First-principles data

When Mn2Sb2Te5 in P-3m1 is calculated with r2SCAN+rVV10, the magnetization M is 0.00 Bohr magnetons per atom.
Experimentally, HfIr3 (Pm-3m) has a volume of 15.13 Å³/atom (diffraction). When intermetallic HfIr₃ in Pm3̄m, #221 is calculated with DFT-PBE, the mean atomic volume is 15.6 Å^3/atom.
We ran r2SCAN+rVV10 on VNS₄ in P1̄, #2 and found that its magnetization M is 0.00 Bohr magnetons per atom.
When HfAuIn in P63/mmc is calculated with DFT-r2SCAN, the mean atomic volume is 19.8 Å^3/atom.
When RbBa₂Nb₃O₁₀ (rubidium barium niobium oxide) in Cmcm, #63 is calculated with evGW0 from r2SCAN, the evGW0 direct band gap is 3.32 eV.
When Li₂ZnTiO₄ (lithium zinc titanium oxide) in P2₁, #4 is calculated with DFT-r2SCAN, the calculated band-gap energy is 4.70 eV.
We ran r2SCANh on NaLi₂BeAlS₄ in P2₁, #4 (treated as non-magnetic) and found that its calculated minimum direct band gap is 5.29 eV and its density is 1.93 g cm⁻³.
We ran DFT-r2SCAN on KCu4S3 in P4/mmm and found that its mean atomic volume is 17.3 Å^3/atom.